crystal, space group, theory, remark, result, observed
Hf2Pt9In, P4/mmm, r2SCAN meta-GGA, -, formation energy per atom -0.94 eV atom⁻¹, -
Sr6GaRu2O12, C2/m, r2SCAN meta-GGA, -, modulus of the ruthenium nuclear quadrupole coupling e²Qq/h 34.1 MHz; Ru NQR frequency ν_NQR (highest line) 9.52 MHz, -
LiZrPtTl, F-43m, r2SCAN meta-GGA, -, mean atomic volume 17.6 Å³ per atom, -
Zn2Y (BaZnFe6O11), -, r²SCAN+U, -, local magnetic moment on Zn 0.03 μB, -
BaGa2(P2O7)2, P-1, r2SCAN meta-GGA, -, elastic modulus c11 151 GPa; elastic modulus c12 48.2 GPa; elastic modulus c13 25.1 GPa; elastic modulus c22 164 GPa; elastic modulus c23 22.8 GPa; elastic modulus c33 107 GPa, -
Y2GaSnGe, Pmmn, r2SCAN meta-GGA, -, unscreened Drude plasma frequency ħω_p 4.14 eV; lowest unscreened intraband plasma energy over electric-field directions 2.39 eV; lowest plasmon frequency 14.15 eV; plasmonic quality factor −ε1/ε2 at 633 nm 0.02; solar absorptance αs (opaque) 44 %; visible light transmittance of a 10 nm film 26 %, -
CrIr4CuGa2, P4/mmm, r2SCAN meta-GGA, -, main component Vzz of the EFG tensor at Cr 0.99 ×10²¹ V/m²; EFG asymmetry parameter η at the Cr site 0.06; modulus of the chromium nuclear quadrupole coupling e²Qq/h 3.59 MHz; Cr NQR frequency ν_NQR (highest line) 1.80 MHz; main component Vzz of the EFG tensor at Cu 0.69 ×10²¹ V/m²; EFG asymmetry parameter η at the Cu site 0.07, -
CoIn2Te4, I-42m, HSE06 hybrid DFT, -, computed minimum direct energy gap 1.73 eV; computed band-gap energy (incl. SOC) 1.42 eV, -
In6IrO12, R-3, r2SCAN meta-GGA, -, elastic modulus c11 246 GPa; elastic modulus c12 137 GPa; elastic modulus c13 124 GPa; elastic modulus c33 268 GPa; elastic modulus c44 77.3 GPa; elastic modulus c14 -16.6 GPa, -
LiVCl3, C2/m, HSE06 hybrid DFT, -, computed E_gap 4.42 eV, -
K2TaTe3O12, R-3m, r2SCAN meta-GGA, -, formation energy per atom -1.67 eV atom⁻¹, -
Ca2Pt7AlP3, I-4m2, r2SCAN meta-GGA, -, average net Bader charge per Ca atom 1.44 e; average net Bader charge per Pt atom -0.66 e; average net Bader charge per Al atom 2.09 e; average net Bader charge per P atom -0.13 e, -
MnIr3, Pm-3m, r2SCAN meta-GGA, "metallic, and in good metals electrons carry most of the heat", carrier thermal conductivity LσT at room temperature calculated with PBEsol 39 W/m·K; bulk-to-shear modulus ratio 1.76; longitudinal speed of sound 5.17 km/s; transverse sound velocity 2.94 km/s; average elastic wave velocity vm 3.27 km/s; Debye temperature 405 K; minimum phonon thermal conductivity 1.1 W/m·K, -
DyVO4, I41/amd, r2SCAN meta-GGA, 4f levels left out, band-gap shift per unit pressure 7.4 meV/GPa; computed hydrostatic deformation potential of the gap (dE_g/dlnV) -1.07 eV; computed hydrostatic deformation potential of the lowest direct gap (dE/d ln V) -1.07 eV; B 143 GPa, bulk modulus 140 GPa (from the elastic constants)
CsGaSiO4, P63, r²SCAN shifted to the HSE06 gap, -, lowest photon energy with direct absorption coefficient α_dir ≥ 1 μm⁻¹ 6.99 eV; computed absorption edge offset above Eg 0.97 eV; lowest photon energy with direct absorption coefficient α_dir ≥ 10 μm⁻¹ 7.46 eV; direct absorption coefficient at 589 nm 0.00 per μm; η_max of an ideal 0.5 μm thick solar cell (direct transitions only) 0.0 %, -
Ca2TiSn2O8, C2/m, HSE06 hybrid DFT, -, computed minimum direct energy gap 4.43 eV; computed band-gap energy (incl. SOC) 4.19 eV; computed Eg^dir (with SOC) 4.43 eV, -